[r2SCAN+rVV10] ordered Bi₂Te₂.₅S₀.₅ (#8): average volume per atom = 34 Å³ per atom
[DFT (r2SCAN)] Cr₃TlS₅ (#12): average volume per atom = 19 Å³ per atom
[r2SCAN+rVV10] SnBi₄S₇ (#164): average volume per atom = 26 Å³ per atom
[r2SCAN+rVV10] EuKPS₄ (#62): average volume per atom = 25 Å³ per atom; vs observed: volume 25.82 Å³/atom (168 K, diffraction)
[r2SCAN+U] V₂O₅P (#141): average volume per atom = 11 Å³ per atom
[DFT (r2SCAN)] CaB2S4 (Cccm): average volume per atom = 18 Å³ per atom
[r2SCAN+rVV10] LaNaSe₂ (#166): average volume per atom = 28 Å³ per atom
[DFT (r2SCAN)] T′-PdLa₂O₄ (#139): average volume per atom = 15 Å³ per atom; vs observed: volume 14.82 Å³/atom (diffraction)
[DFT (r2SCAN)] Au₂BaF₈ (#82): average volume per atom = 16 Å³ per atom; vs observed: volume 16.55 Å³/atom (diffraction)
[DFT (r2SCAN)] orthorhombic TiNd₂O₅: average volume per atom = 15 Å³ per atom; vs observed: volume 14.61 Å³/atom (diffraction)
[DFT (r2SCAN)] phenacite (Be₂SiO₄): average volume per atom = 9 Å³ per atom; vs observed: volume 8.82 Å³/atom (diffraction)
[r2SCAN+rVV10] AlSiTe3 (P-31m): average volume per atom = 29 Å³ per atom
[r2SCAN+U] Ba2NbVO6 (I4/mmm): average volume per atom = 13 Å³ per atom
[r2SCAN+rVV10] LaKSiS₄ (#11): average volume per atom = 25 Å³ per atom
[r2SCAN+rVV10] BiAsTeSe₂ (#160): average volume per atom = 28 Å³ per atom
[DFT (r2SCAN)] CuAgS (#62): average volume per atom = 18 Å³ per atom; vs observed: CuAgS (Pmc21): volume 17.58 Å³/atom (13 K, diffraction)